Simulation summary

Compound; Symmetry; System; Theory; Remark; Result; observed
trigonal I6 Mn1 Zn2; P-31m; -; r2SCAN+rVV10; -; net magnetic moment 0.6 μB per atom; -
BaSrBi10; C2/m; -; r²SCAN; doubtful: it relaxed to a cell whose proportions differ from the given one's by over 8%; formation energy -0.3 eV per atom; -
Hf2Ta2Al3; P6/mmm; -; r²SCAN; -; formation energy -0.3 eV per atom; -
δ′-Ti2N; -; -3% (100) biaxial strain; PET-OMAD-S (machine-learned potential); -; "energy relative to the unstrained cell 23.45 meV/atom; mean in-plane stress, positive in tension -10.71 GPa"; -
tetragonal Ti2 W1; I4/mmm; -; r²SCAN; -; elastic Debye temperature 273.6 K; -
RuB; P63/mmc; -; PBEsol+SOC; -; volume 10 Å³ per atom; -
tetragonal Ge6 Pb1 Si1; I-4; -; r²SCAN; -; "density of states within about 0.4 eV of the Fermi level 0.035 states/eV per atom; highest zone-centre vibration of the computed cell 362.6 cm⁻¹; energy of mixing from PbGe3 and SiGe3 in the I-42d structure 26.54 meV/atom"; -
RuAl; P2/m; on the lattice of AgAl; rev-vdW-DF2; -; computed band gap 0.0 eV; unstrained RuAl (Pm-3m): band gap 0 eV (metallic, no gap)